DFT results

Compound	Symmetry	System	Method	Remark	Result	observed
LiCuTi<sub>4</sub>S<sub>8</sub>	F-43m	+1% strain applied along the [111] axis	PET-OMAD-S (machine-learned potential)	-	volume per atom 17.5 Å^3/atom	-
cubic perovskite BaRuO3	Pm-3m	-	r2SCAN	-	elastic constant C<sub>44</sub> 93.83 GPa; maximum site-projected spin moment 1.299 Bohr magnetons; ν<sub>VRH</sub> 0.252; polycrystalline longitudinal sound velocity 6.493 km/s; polycrystalline transverse sound velocity 3.737 km/s; Θ<sub>D</sub> (elastic) 525.4 K	-
Li<sub>4</sub>MgGeO<sub>4</sub>	C2/m	-	PBEsol	-	average Mg-site bond length (2 nearest neighbors) 1.991 angstrom	-
HfNbTi<sub>2</sub>O<sub>8</sub>	P-4m2	-	LAK	doubtful	N(E) within ~0.4 eV of E<sub>F</sub> 0.289 states/eV per atom; spin polarisation of the electronic states near the Fermi level 93.34 %	-
GeVCO<sub>5</sub>	P3<sub>1</sub>	-	PBE+U	-	E<sub>f</sub> -1.71 eV atom⁻¹	-
Pu2C3-type yttrium sesquicarbide	-	-	PBE	-	N(E) within ~0.4 eV of E<sub>F</sub> 0.359 states/eV per atom	-
β-gallium oxide	-	+0.75% equibiaxial strain in (010)	PBEsol	-	E<sub>strained</sub> − E<sub>unstrained</sub> 1.150 meV atom⁻¹; direction-averaged in-plane stress σ<sub>ip</sub> (positive for tension) 2.567 GPa	-
InGaO<sub>3</sub>	R3c	-	GLLB-SC	doubtful	hole effective mass m<sub>h</sub>* harmonically averaged over directions 1.804 m₀	-
Ag<sub>5</sub>CdSn<sub>2</sub>	Pmm2	-	PBE	-	N(E) within ~0.2 eV of E<sub>F</sub> 0.247 states/eV per atom	-
Sc2GaBi3	P-6m2, hexagonal	at the lattice parameters of Sc2AlBi3	PBE	-	calculated band-gap energy 0.00 eV	-
RbSbO<sub>2</sub>	C2/c	-	PBEsol	-	volume per atom 20.7 Å^3/atom	-
In<sub>2</sub>NP	P3m1	-	MACE-MPA-0 (machine-learned potential)	-	volume per atom 20.6 Å^3/atom	-
Pb3STe2	I4/mmm	-0.8% biaxial strain in the (001) plane	HSE03	-	calculated band-gap energy 0.53 eV	-
RbFePBr	Cc	uniaxially strained by +3% along [001], zero transverse strain	PBE	doubtful	calculated band-gap energy 0.00 eV	-
ordered AlSb<sub>0.5</sub>As<sub>0.5</sub>	P-4m2	-	r2SCAN	-	min. optical phonon freq. at Γ (imag. as negative) 87.66 1/cm	-
CaMgAsBr	Pmm2	-	PBE	doubtful: it relaxed to a cell whose proportions differ from the given one's by over 8%	volume per atom 33.5 Å^3/atom	-
4H-SiC	P63mc	at 15 GPa	GFN1-xTB (tight binding)	-	volume per atom 10.6 Å^3/atom	SiC (R3m) at ambient pressure: volume = 10.36 Å³/atom (diffraction)
Cu6PbSb	P4/mmm	-	MACE-MPA-0 (machine-learned potential)	-	volume per atom 15.1 Å^3/atom	-
LaBiAl2O6	Imm2	-	r2SCAN+rVV10	doubtful: it includes the strain energy of another functional's geometry	E<sub>f</sub> -3.07 eV atom⁻¹	-
Mg<sub>6</sub>S<sub>4</sub>TeSe	P3	-	PBE	-	electron effective mass 0.24 m₀	-
silica (SiO<sub>2</sub>)	Pna2<sub>1</sub>	+0.8% strain applied along the [001] axis	PBEsol	-	calculated min. direct gap 5.684 eV	unstrained SiO2 (P42/mnm): optical gap = 8.75 eV (single crystal, 290 K, optical absorption threshold)
In6TeSSe4	Cm, monoclinic	-3.6% (001) biaxial strain	SevenNet-l3i5+D3(BJ) (machine-learned potential)	-	E<sub>strained</sub> − E<sub>unstrained</sub> 11.56 meV atom⁻¹; direction-averaged in-plane stress σ<sub>ip</sub> (positive for tension) -1.836 GPa	-
TiWNbC<sub>2</sub>	R3m	-	PET-OMat-S (machine-learned potential)	-	elastic constant C<sub>44</sub> 115.4 GPa; ν<sub>VRH</sub> 0.266; polycrystalline longitudinal sound velocity 6.529 km/s; polycrystalline transverse sound velocity 3.684 km/s; Θ<sub>D</sub> (elastic) 529.0 K	-
ZrPtSe<sub>4</sub>	P2/m	-1.5% strain applied along the [100] axis	PBE+D3(BJ)	-	d<sub>max</sub> from Zr to its first coordination shell 2.687 angstrom; mean transverse normal strain 0.311 %	-
CdIn<sub>2</sub>Se<sub>2</sub>Te<sub>2</sub>	C2	-1.5% strain applied along the [100] axis	PBEsol+D3(BJ)	-	electron effective mass 0.08 m₀	-
3R-MoSe2	R3m	-	PBE+D3(BJ)	-	static k value 15.1	MoSe2 (2H, P63/mmc): static permittivity = 17.8 (in the basal plane, infrared reflectivity)
Pb<sub>2</sub>SnTiO<sub>6</sub>	P4/mmm	-	r2SCAN	doubtful: it includes the strain energy of another functional's geometry	E<sub>f</sub> -2.10 eV atom⁻¹	-
rock-salt lanthanum arsenide	Fm-3m	-	vdW-DF-cx	-	calculated band-gap energy 0.00 eV	-
wurtzite InAs	P63mc	-1% biaxial strain in the (0001) plane	SevenNet-0 (machine-learned potential)	-	E<sub>strained</sub> − E<sub>unstrained</sub> 1.358 meV atom⁻¹; direction-averaged in-plane stress σ<sub>ip</sub> (positive for tension) -0.754 GPa	-
Rb<sub>3</sub>BrI<sub>2</sub>	P4/mmm	-	LDA (VWN)	-	calculated band-gap energy 3.11 eV	-
CdZnSSe	Pmm2	-	r2SCAN+rVV10	-	volume per atom 23.7 Å^3/atom	-
Sc<sub>2</sub>BiAlO<sub>6</sub>	R3	-	PBE	doubtful: it includes the strain energy of another functional's geometry	E<sub>f</sub> -2.70 eV atom⁻¹	-